compound	symmetry	case	theory	atomic volume [Å^3/atom]	experiment
Ba6Cu2AuBi3	Immm	-	BEEF-vdW	37.5	-
CuTl2SbS4	I-42m, tetragonal	-	PET-OMAD-S (machine-learned potential)	26.6	-
MoHfS3Te	P3m1, trigonal	-	HSE06+D3(BJ)	19.7	-
CuCo2VTa2	C2/m, monoclinic	-	HSE	13.2	-
HOF	P2_12_12_1, orthorhombic	-	SCAN+rVV10	8.4	-
RbPtO6Cl	P312	+1% uniaxial strain along [0001]	optB88-vdW	15.2	-
Al6ZnCa	P4/mmm, tetragonal	-	LAK	19.8	-
TaW2B2	P4/mbm, tetragonal	-	DFT-LDA	11.6	-
Ag3YMg2	P4/mmm, tetragonal	-	DFT-LDA	18.6	-
WK3S4	I-43m, cubic	-	MS-B86bl	31.3	-
IrPt	R-3m	-	DFT-LDA	14.3	-
Mg2LaZn2	I4/mmm	-2% biaxial strain in the (110) plane	HISS+SOC	22.8	-
Al3Ni5	Cmmm, orthorhombic	biaxially strained by +2% in the (100) plane	OFR2	11.4	-
Al3BAs4	Pmm2	-	r²SCAN	20.4	-
CdBa2As2	Cmc2_1, orthorhombic	-	HSE	32.8	volume = 32.18 Å³/atom (150 K, diffraction)
NaCl-type ScSe	-	biaxially strained by -0.75% in the (110) plane	DFT-LDA	18.9	unstrained ScSe (Fm-3m): volume = 20.09 Å³/atom (diffraction)